Compound & Symmetry & System & Method & Remark & Highest zone-center phonon [cm-1] & experiment \\
\hline
Ti6InSi & P-6m2 & - & MACE-MPA-0 (machine-learned potential) & without LO-TO splitting & 234 & - \\
Ta₂Tl & I4/mmm, no. 139 & - & DFT-r2SCAN & without LO-TO splitting & 155 & - \\
InAgSn₈ & C222, no. 21 & - & MACE-MPA-0 (machine-learned potential) & without LO-TO splitting & 125 & - \\
In₄Se₃S & R3m, no. 160 & under 2 GPa & rVV10 & without LO-TO splitting & 259 & - \\
YIn2Al & P4/mmm & - & HSE12s & without LO-TO splitting & 229 & - \\
Rh₅Ni & P4/mmm, no. 123 & +1% uniaxial deformation along [001] & DFT-PBEsol & without LO-TO splitting & 253 & - \\
In₃Ga₃As₄Sb₂ & P3m1, no. 156 & - & DFT-PBEsol & without LO-TO splitting & 251 & - \\
CsHg₄P₂As & P4/mmm, no. 123 & - & PBEsol+D3(BJ) & without LO-TO splitting & 194 & - \\
Ba₂ZnWO₆ & Fm3̄m, no. 225 & +3.6% biaxial (110) strain at constant perpendicular cell length & DFT-r2SCAN & without LO-TO splitting & 760 & unstrained Ba2ZnWO6 (Fm-3m): highest zone-centre phonon 822 cm⁻¹ (powder, Raman) \\
Al4P2AsSb & Amm2 & - & N12 & without LO-TO splitting & 436 & - \\
Ni₂Ga₂Al & P3̄m1, no. 164 & ε_biax = +1% in the (0001) plane & PET-OMAD-S (machine-learned potential) & without LO-TO splitting & 340 & - \\
Ca2ZnCd3Ga2Al2 & C2 & +0.75% shear strain between [001] and [010] & SevenNet-0 (machine-learned potential) & without LO-TO splitting & 242 & - \\
Cu₂SiS₃ & Cmc2₁, no. 36 & - & DFT-PBEsol & without LO-TO splitting & 542 & - \\
NbCoSi & F4̄3m, no. 216 & +4.5% uniaxial deformation along [111] & DFT-r2SCAN & without LO-TO splitting & 335 & - \\
L12 ScIr₃ & Pm3̄m, no. 221 & - & DFT-r2SCAN & without LO-TO splitting & 259 & - \\
Ga₃AlAs₄ & P3m1, no. 156 & - & GFN1-xTB (tight binding) & without LO-TO splitting & 328 & - \\